| Compound | Space group | System | Method | Result | experimental value |
|---|---|---|---|---|---|
| lanthanum silver zinc arsenide (LaAgZnAs2) | P2/m | - | HSE06 hybrid DFT | calculated lowest direct bandgap 0.79 eV | - |
| intermetallic MnAl3 | Cmcm | (112) surface plane | r2SCAN meta-GGA | specific surface energy 1.2 J/m^2 | - |
| rock-salt BaS | - | - | r2SCAN+rVV10 | shear modulus 27 GPa; Young's modulus of elasticity 67 GPa | - |
| Li2CN2 | I4/mmm | - | r2SCAN+rVV10, harmonic | lowest zone-center optical phonon frequency from r2SCAN (imaginary modes shown as negative) 290 cm^-1; highest Γ-point phonon frequency without LO-TO splitting (r2SCAN) 2060 cm^-1; r2SCAN frequency of the softest cell-doubling mode (imaginary shown as negative) 51 cm^-1; r²SCAN minimum phonon frequency (negative if imaginary, otherwise set to 0) 0 cm^-1; highest phonon frequency calculated with r2SCAN 2219 cm^-1; average phonon frequency ⟨ω⟩ calculated with r2SCAN 570 cm^-1 | highest zone-centre phonon = 2035 cm⁻¹ (powder, diffuse-reflectance FTIR) |